Calculated properties

La4SeS4 [C2/m] | DFT-r2SCAN | heat of formation: -2.40 eV/atom
WIr3 [Pm-3m] | GAM | V/N: 14.6 A^3/atom; vs experimental value: WIr3 (P63/mmc): volume 14.35 Å³/atom (diffraction)